KBaNiF7 (space group P21) was studied in r²SCAN+U, where its atomic volume equals 17.2 Å³/atom.
Within r²SCAN+rVV10, the (111) surface of ZrRh (space group Pm-3m) is found to have an electron work function of 3.35 eV.
monoclinic NiAsP (space group P21/c, #14) was studied in r2SCAN meta-GGA, where its net magnetization equals 0.00 μB per atom.
tetragonal TiCuHg2 (space group I-4m2, #119) was studied in r2SCAN meta-GGA, where its ΔHf equals 0.15 eV per atom.
rhombohedral TaReO6 (space group R-3, #148) was studied in r²SCAN+rVV10, where its ΔHf equals -2.27 eV per atom.
As measured, ThOTe (P4/nmm) has a volume of 21.27 Å³/atom (100 K, diffraction). Within r²SCAN+rVV10, tetragonal thorium oxytelluride (space group P4/nmm, #129) is found to have an atomic volume of 21.7 Å³/atom.
sulvanite-type copper vanadium selenide was studied in r2SCAN meta-GGA, where its optical permittivity ε_opt equals 8.02.
NiAs-type magnesium polonide was studied in HSE06 hybrid DFT, where its calculated direct band gap equals 0.92 eV.